{"compound": "GaSe", "space_group": "P-6m2", "method": "PBE+D3", "calculated largest gap near EF [eV]": 0.726, "calculated occupied-unoccupied gap [eV]": 0.726, "observed": "band gap 2.1 eV (10 K, indirect gap)"}
{"compound": "AlBN2", "system": "thin film exposing the (11-20) face, thickness ≈ 8 Å, indexed as {110} in the underlying cubic cell, As substituted for the outermost Al", "method": "PBEsol0", "calculated min. direct gap [eV]": 4.569}
{"compound": "tetragonal BaTiO3", "space_group": "P4mm", "system": "neutral O vacancy (next to 1 Ti), 30-atom cell", "method": "vdW-DF", "remark": "doubtful: the moment doesn't fit the electron count, so bands are partly filled on this k-mesh", "calculated largest gap near EF [eV]": 1.968, "calculated occupied-unoccupied gap [eV]": 0.000, "observed": "undoped BaTiO3 (P4mm): band gap 3.2 eV"}
{"compound": "WReB", "space_group": "Fmmm", "method": "PBE", "E_f [eV/atom]": -0.22}
{"compound": "PdTiMoSe6", "space_group": "#8", "system": "atomically thin sheet, number of layers: 1", "method": "LDA", "remark": "doubtful", "DOS near EF (about ±0.2 eV) [states/eV per atom]": 0.181}
{"compound": "Pd4TeSe7", "space_group": "#156", "method": "PET-OMAD-S (machine-learned potential)", "atomic volume [A^3/atom]": 19.7}
{"compound": "Ge3Sn2Si3", "space_group": "Cm", "method": "PET-MAD-S 1.6 (machine-learned potential)", "E_f [eV/atom]": 0.18}
{"compound": "Ti5Al2C3 MAX phase", "system": "neutral Ti vacancy defect (Vac_Ti) (site 1 of 3), relative to the pure elements, supercell of 40 atoms", "method": "PBEsol", "formation enthalpy [eV]": 8.03}